Within DFT-r2SCAN, zirconium substituting for niobium (ZrNb) in monoclinic yttrium niobate (P2/c, no. 13) (site fraction 1/4) is found to have a calculated max. energy gap near E$_{F}$ of 3.747 eV and a calculated electronic gap between occupied and empty levels of 0.055 eV. In the lab, undoped YNbO4 (monoclinic fergusonite, C2/c) shows a band gap of 4.56 eV (powder, 300 K, diffuse reflectance).
Within LC-ωPBE, manganese substituting for iridium (MnIr) in cubic IrMgNaH$_{6}$ (F$\bar{4}$3m, no. 216) (site fraction 1/4) (remark: doubtful: the run may have ended in a false, metastable or unconverged electronic or spin state) is found to have a calculated max. energy gap near E$_{F}$ of 2.685 eV and a calculated electronic gap between occupied and empty levels of 0.000 eV.
Be3HgZn2Te6 (P3m1) was studied in DFT-PBEsol, where its calculated max. energy gap near E$_{F}$ equals 0.764 eV and its calculated electronic gap between occupied and empty levels equals 0.764 eV.
TeO2 (P212121) was studied in SCAN, where its calculated max. energy gap near E$_{F}$ equals 3.364 eV and its calculated electronic gap between occupied and empty levels equals 3.364 eV. Experiment gives TeO2 (α, P41212) an optical gap of 3.75 eV.
A neutral native fluorine interstitial (F$_{i}$) in tetragonal gadolinium fluorosulfide (P4/nmm, no. 129) (24-atom host supercell) was studied in DFT-HSE06 (remark: doubtful: the result may owe much to the strain of another method's geometry), where its calculated max. energy gap near E$_{F}$ equals 2.630 eV and its calculated electronic gap between occupied and empty levels equals 0.000 eV. In the lab, undoped GdSF (P4/nmm) shows a band gap of 2.53 eV (optical absorption edge).
triclinic Cu$_{5}$Sc$_{5}$O$_{13}$ (P1, no. 1) was studied in DFT-HSE06 (remark: doubtful), where its calculated max. energy gap near E$_{F}$ equals 0.598 eV and its calculated electronic gap between occupied and empty levels equals 0.508 eV.
Within HISS+SOC, a neutral Se vacancy in Mg2SeTe (R3m) (52-atom cell) is found to have a calculated max. energy gap near E$_{F}$ of 2.284 eV and a calculated electronic gap between occupied and empty levels of 2.284 eV.
monoclinic BaSbGaS$_{4}$ (P2$_{1}$/m, no. 11) was studied in DFT-HSE06, where its calculated max. energy gap near E$_{F}$ equals 2.885 eV and its calculated electronic gap between occupied and empty levels equals 2.885 eV.
tetragonal Pb$_{7}$SSe$_{4}$Te$_{2}$ (I4mm, no. 107) was studied in DFT-r2SCAN, where its calculated max. energy gap near E$_{F}$ equals 0.586 eV and its calculated electronic gap between occupied and empty levels equals 0.586 eV.
monoclinic In$_{3}$Sc$_{2}$Y$_{3}$N$_{8}$ (C2/m, no. 12) was studied in DFT-HSE06, where its calculated max. energy gap near E$_{F}$ equals 2.369 eV and its calculated electronic gap between occupied and empty levels equals 2.369 eV.
Scandium substituting for zirconium (ScZr) in orthorhombic ZrGeSSe$_{3}$ (Cmc2$_{1}$, no. 36) (site fraction 1/6) was studied in TM, where its calculated max. energy gap near E$_{F}$ equals 0.494 eV and its calculated electronic gap between occupied and empty levels equals 0.000 eV.
Within PBEsol+D3(BJ)-ATM, rhombohedral Ba$_{2}$KO$_{6}$I (R$\bar{3}$, no. 148) is found to have a calculated max. energy gap near E$_{F}$ of 3.032 eV and a calculated electronic gap between occupied and empty levels of 3.032 eV.
orthorhombic AgRbO$_{2}$ (Pmmm, no. 47) was studied in DFT-HSE06, where its calculated max. energy gap near E$_{F}$ equals 2.408 eV and its calculated electronic gap between occupied and empty levels equals 2.408 eV.
orthorhombic LiNa$_{4}$I$_{5}$ (Immm, no. 71) was studied in r2SCAN+D3(BJ)-ATM, where its calculated max. energy gap near E$_{F}$ equals 4.591 eV and its calculated electronic gap between occupied and empty levels equals 4.591 eV.
tetragonal SiS2 (I-42d) was studied in DD-r2SCANH, where its calculated max. energy gap near E$_{F}$ equals 4.828 eV and its calculated electronic gap between occupied and empty levels equals 4.828 eV.
The neutral calcium vacancy (VCa) in a sheet of CaSr$_{2}$I$_{6}$ (45-atom host supercell) was studied in DFT-HSE06, where its calculated max. energy gap near E$_{F}$ equals 3.346 eV, its calculated electronic gap between occupied and empty levels equals 1.579 eV, its M$_{tot}$ per cell equals 2 μ_B and its largest on-site spin moment equals 0.417 μ_B.
S substituting for Se (site 2 of 4) in BiSb3Se4Te2 (Cm) (1 in 12) was studied in TASK, where its calculated max. energy gap near E$_{F}$ equals 0.810 eV and its calculated electronic gap between occupied and empty levels equals 0.810 eV.
Within PBE0, the neutral titanium vacancy (VTi) in monoclinic TiSrBaSe$_{4}$ (P2$_{1}$/m, no. 11) (28-atom host supercell) is found to have a calculated max. energy gap near E$_{F}$ of 2.986 eV and a calculated electronic gap between occupied and empty levels of 2.986 eV.
Within DFT-PBEsol, V substituting for W in Rb3NaW2O8 (P-3m1) (1 in 6) is found to have a calculated max. energy gap near E$_{F}$ of 4.230 eV and a calculated electronic gap between occupied and empty levels of 0.000 eV.
3R-silver indium oxide was studied in r2SCAN+rVV10, where its calculated max. energy gap near E$_{F}$ equals 0.720 eV and its calculated electronic gap between occupied and empty levels equals 0.720 eV. Experiment gives AgInO2 (R-3m) a band gap of 2.05 eV (3-layer polytype, powder, diffuse reflectance).
Within DFT-r2SCAN, manganese substituting for iron (MnFe) in monoclinic ferric arsenate (C2, no. 5) (site fraction 1/4) is found to have a calculated max. energy gap near E$_{F}$ of 2.007 eV and a calculated electronic gap between occupied and empty levels of 2.007 eV.
Within r2SCAN+rVV10, titanium substituting for indium (TiIn) in tetragonal indium phosphate (I4$_{1}$/amd, no. 141) (site fraction 1/8) is found to have a calculated max. energy gap near E$_{F}$ of 2.948 eV and a calculated electronic gap between occupied and empty levels of 1.284 eV. When undoped InPO4 (orthorhombic, Cmcm) is measured, the band gap is 4.5 eV.
Silver substituting for zinc (AgZn) (site 1 of 3) in rhombohedral Zn$_{5}$HgTe$_{6}$ (R3, no. 146) (site fraction 1/10) was studied in DFT (LDA), where its calculated max. energy gap near E$_{F}$ equals 0.483 eV and its calculated electronic gap between occupied and empty levels equals 0.000 eV.
Within DFT-r2SCAN, the neutral silver vacancy (VAg) (site 2 of 3) in orthorhombic SnAg$_{2}$Se$_{3}$ (Fdd2, no. 43) (24-atom host supercell) is found to have a calculated max. energy gap near E$_{F}$ of 0.428 eV and a calculated electronic gap between occupied and empty levels of 0.000 eV. As measured, undoped SnAg2Se3 (phase not stated) has a band gap of 0.84 eV (77 K, photoelectric measurements).
Neutral antisite lithium on the indium sublattice (LiIn) in tetragonal GaInLi$_{2}$Te$_{4}$ (I$\bar{4}$, no. 82) (40-atom host supercell) was studied in SCAN, where its calculated max. energy gap near E$_{F}$ equals 1.898 eV and its calculated electronic gap between occupied and empty levels equals 0.000 eV.
orthorhombic Ga$_{6}$PAs$_{5}$ (Pmm2, no. 25) was studied in DFT-HSE06, where its calculated max. energy gap near E$_{F}$ equals 1.597 eV and its calculated electronic gap between occupied and empty levels equals 1.597 eV.
Gallium substituting for magnesium (GaMg) in orthorhombic Zn$_{4}$MgS$_{4}$Se (Imm2, no. 44) (site fraction 1/5) was studied in r2SCAN+D4, where its calculated max. energy gap near E$_{F}$ equals 2.018 eV and its calculated electronic gap between occupied and empty levels equals 0.035 eV.
Within DFT-HSE06, Mo substituting for Re in NiRe2O8 (P-3m1) (1 in 6) is found to have a calculated max. energy gap near E$_{F}$ of 3.750 eV, a calculated electronic gap between occupied and empty levels of 0.932 eV, a M$_{tot}$ per cell of 7 μ_B and a largest on-site spin moment of 1.827 μ_B.
Within sX-LDA, a neutral Pt vacancy (next to 1 S and 5 Te) in a sheet of Pt2STe3 (36-atom cell) (remark: doubtful: the cell, or its vacuum, may be too small for this result) is found to have a calculated max. energy gap near E$_{F}$ of 0.857 eV and a calculated electronic gap between occupied and empty levels of 0.857 eV.
Within DFT-HSE06, a neutral Se vacancy (site 1 of 7) in Cd6HgSe7 (R3m) (42-atom cell) is found to have a calculated max. energy gap near E$_{F}$ of 1.294 eV and a calculated electronic gap between occupied and empty levels of 1.294 eV.
A neutral S vacancy (next to 4 Pb and 2 Sn) in Pb3CdSn2S6 (P-1) (36-atom cell) was studied in PBE0+SOC (remark: doubtful: differences from other cells or methods may come from unequal k-meshes, smearings or other settings), where its calculated max. energy gap near E$_{F}$ equals 0.758 eV and its calculated electronic gap between occupied and empty levels equals 0.758 eV.
Bi substituting for P in Cu3PS4 (Pmn21) (1 in 4) was studied in HSEsol, where its calculated max. energy gap near E$_{F}$ equals 1.365 eV and its calculated electronic gap between occupied and empty levels equals 0.576 eV.